DFT results

* PbSnTe₂ in P4/mmm: GGA-PBEsol bulk modulus B0 48 GPa
* NiAs-type nickel bismuthide, (11-20) slab, 4.1 Å thin film: GGA-PBEsol E_vac − EF 3.89 eV
* Si₃Ge₂Sn in Imm2, neutral Si-on-Sn antisite defect, supercell size: 30 atoms, reference: pure elements: SevenNet-l3i5 (machine-learned potential) formation energy E_f -0.11 eV
* Al₃Pd₄Si in R3: GGA-PBE (remark: doubtful) density of states within about 0.4 eV of the Fermi energy 0.218 states/eV per atom
* ordered Si₀.₅Ge₀.₅ in Ama2, (010) slab, H-capped slab of thickness 5.5 Å: GGA-PBEsol distance between the slab's top and bottom atomic planes, not counting H 4.140 Å, shortest distance between non-H atoms 2.338 Å
* Li4GeO4 in Cmcm: SevenNet-0+D3(BJ) (machine-learned potential) volume per atom 9.6 Å3/atom; vs lab value: volume 9.60 Å³/atom (diffraction)
* CrOCl (chromium(III) oxychloride), two-dimensional (2D) nanosheet: GGA-PBEsol valence band maximum below the vacuum level 5.54 eV
* SrHBr (strontium hydride bromide) in P4/nmm: GLLB-SC calculated lowest direct bandgap 6.806 eV